Calculated properties

cubic barium zirconium oxide
functional: r2SCAN
highest zone-centre mode frequency (LO/TO splitting included): 691 1/cm

L12 Zr3Al
functional: LAK
remark: in its own antiferromagnetic order
net magnetization: 0.0 μB per atom

seligmannite (PbCuAsS3)
functional: r2SCAN0
heat of formation: -0.4 eV per atom

Pb3BiV3O12 [Cc, #9]
functional: rev-vdW-DF2
computed minimum direct band gap: 2.69 eV

NaCl-type strontium monotelluride, on the r2SCAN+rVV10 structure
functional: G₀W₀@r2SCAN
computed minimum direct band gap: 4.08 eV
experiment: smallest direct gap = 3.6 eV (optical spectroscopy)

L12 LuPt3 [Pm-3m, #221]
functional: PBE
unit-cell parameter a: 4.084 angstrom
experiment: a = 4.027 Å (X-ray powder diffraction)

AgPd(IO3)3 [P-1, #2]
functional: r2SCAN+D4
computed energy band gap: 1.9 eV

KSb [P2_1/c, #14], on the r2SCAN+rVV10 structure
functional: CAM-B3LYP
computed energy band gap: 3.6 eV
experiment: band gap = 0.9 eV

beryllonite (NaBePO4) [P21/c]
functional: LDA
atomic volume: 10 Å³/atom
experiment: volume = 10.65 Å³/atom (diffraction)

Be3Al2Si6O18 [P6/mcc]
functional: r2SCAN+D4
isotropic shear modulus: 79.1 GPa
polycrystalline elastic modulus E: 208 GPa
isotropic transverse contraction ratio: 0.312
elastic stiffness coefficient c11: 312 GPa
elastic stiffness coefficient c12: 131 GPa
elastic stiffness coefficient c13: 122 GPa
experiment: shear modulus = 78.76 GPa (beryl, single crystal, 298 K, sample of density 2.724 g/cm3, Hill average from single-crystal elastic constants, ultrasonic pulse), Poisson's ratio = 0.306 (beryl, single crystal, 298 K, sample of density 2.724 g/cm3, Hill average from single-crystal elastic constants, ultrasonic pulse), C11 = 290 GPa (beryl), C12 = 128.9 GPa (hexagonal, single crystal, 298 K), C13 = 118.5 GPa (hexagonal, single crystal, 298 K)

CsErZnSe3 [Cmcm, #63]
functional: HSE06+D3
remark: 4f levels left out
computed energy band gap: 3.0 eV
experiment: optical gap = 2.56 eV (for the face normal to the 10.9 Å axis, at an unstated temperature, by optical absorption, on a single crystal)

monoclinic zinc tungsten oxide
functional: LAK
elastic stiffness coefficient c33: 300 GPa
elastic stiffness coefficient c44: 65.2 GPa
elastic stiffness coefficient c66: 22.3 GPa

zinc-blende boron monophosphide [F-43m, #216]
functional: HSEsol
elastic stiffness coefficient c33: 371 GPa
elastic stiffness coefficient c44: 202 GPa
elastic stiffness coefficient c66: 202 GPa
experiment: C44 = 160 GPa (293 K)

cubic caesium silver bismuth chloride
functional: optB86b-vdW
bulk modulus B: 30 GPa

rutile-type manganous fluoride
functional: r2SCAN+D4
computed energy band gap: 3.0 eV
experiment: band gap = 9.0 eV (rutile)

C15 LuAl2
functional: HSE06+D3
unit-cell parameter a: 7.621 angstrom
experiment: a = 7.742 Å (powder XRD)

mercury difluoride (HgF2) [Fm-3m, #225]
functional: vdW-DF2
atomic volume: 16 Å³/atom
experiment: volume = 14.17 Å³/atom (diffraction)

2D layered perovskite caesium antimony iodide, on the r2SCAN+rVV10 structure
functional: HISS
computed minimum direct band gap: 2.01 eV

Ba3GeS5 [Pnma, #62]
functional: HSE06
computed energy band gap: 3.2 eV
experiment: band gap = 3.0 eV (orthorhombic, single crystal)

stibnite diantimony trisulfide
functional: r2SCAN
bulk modulus B: 22 GPa
experiment: bulk modulus = 27.2 GPa (300 K, synchrotron powder XRD)

gamma-trisilicon tetranitride [Fd-3m, #227]
functional: B3LYP
computed energy band gap: 5.3 eV
experiment: band gap = 5.05 eV (γ, spinel)

thulium nickel borocarbide (TmNi2B2C) [I4/mmm, #139]
functional: r2SCAN
remark: 4f moments left out
net magnetization: 0.0 μB per atom

scheelite lithium yttrium tetrafluoride
functional: r2SCAN+D3
isotropic shear modulus: 33.4 GPa
polycrystalline elastic modulus E: 89.3 GPa
isotropic transverse contraction ratio: 0.334
elastic stiffness coefficient c11: 129 GPa
elastic stiffness coefficient c12: 59.5 GPa
elastic stiffness coefficient c13: 67.0 GPa
experiment: shear modulus = 35 GPa (Voigt average of ultrasonic elastic constants), Young's modulus = 75 GPa (tetragonal, single crystal, 300 K), Poisson's ratio = 0.33 (tetragonal), C11 = 121 GPa (tetragonal, single crystal, 298 K), C12 = 60.9 GPa (single crystal), C13 = 52.6 GPa (tetragonal, single crystal, 298 K)

cobalt diphosphide (CoP2) [P2_1/c, #14]
functional: HSE06
atomic volume: 13 Å³/atom